DFT results

crystal, space group, system, functional, result, experiment
HfN₃Ti₂, Immm, -, r2SCAN+D3(BJ)-ATM, density of states within about 0.2 eV of the Fermi level 0.402 states/eV per atom, -
Cu₂Na, Fd-3m, -, WC, density of states within about 0.2 eV of the Fermi level 0.273 states/eV per atom, -
Ge₂Ru, C2/m, uniaxial strain ∥ [100]: +0.5%, r²SCAN, "density of states within about 0.2 eV of the Fermi level 0.173 states/eV per atom; energy relative to the unstrained cell 0.305 meV/atom; uniaxial stress, positive in tension 1.445 GPa", -
AgCaCuY, F-43m, -, HSE06, density of states within about 0.2 eV of the Fermi level 0.676 states/eV per atom; mean Fermi velocity 6.153 10⁵ m/s; shear modulus (Hill average) 24.09 GPa; Young's modulus (Hill average) 62.52 GPa; elastic constant C11 81.50 GPa; elastic constant C12 36.43 GPa, -
GaOSc₂Zr, P4/mmm, -, r²SCAN, "density of states within about 0.2 eV of the Fermi level 0.678 states/eV per atom; Drude plasma energy (mean over directions) 3.736 eV; Drude plasma energy (in the basal plane) 3.720 eV; Drude plasma energy (along c) 3.767 eV; resistivity times mean free path, ρλ (mean over directions) 13.45 10⁻¹⁶ Ω m²; resistivity times mean free path, ρλ (in the basal plane) 12.56 10⁻¹⁶ Ω m²", -
AuPd₂Zn₃, P4/mmm, -, LDA (VWN), density of states within about 0.2 eV of the Fermi level 0.304 states/eV per atom, -
Cu3Au-type GeMn₃, -, -, HSEsol, density of states within about 0.2 eV of the Fermi level 0.600 states/eV per atom; spin polarisation near the Fermi level -57.83 %; largest spin moment on one atom 4.266 μB, "ordered moment = 0.87 μB (powder, for Mn, saturation magnetisation per Mn)"
InSc3Ag2, P4/mmm, -, HSE06, density of states within about 0.2 eV of the Fermi level 0.497 states/eV per atom, -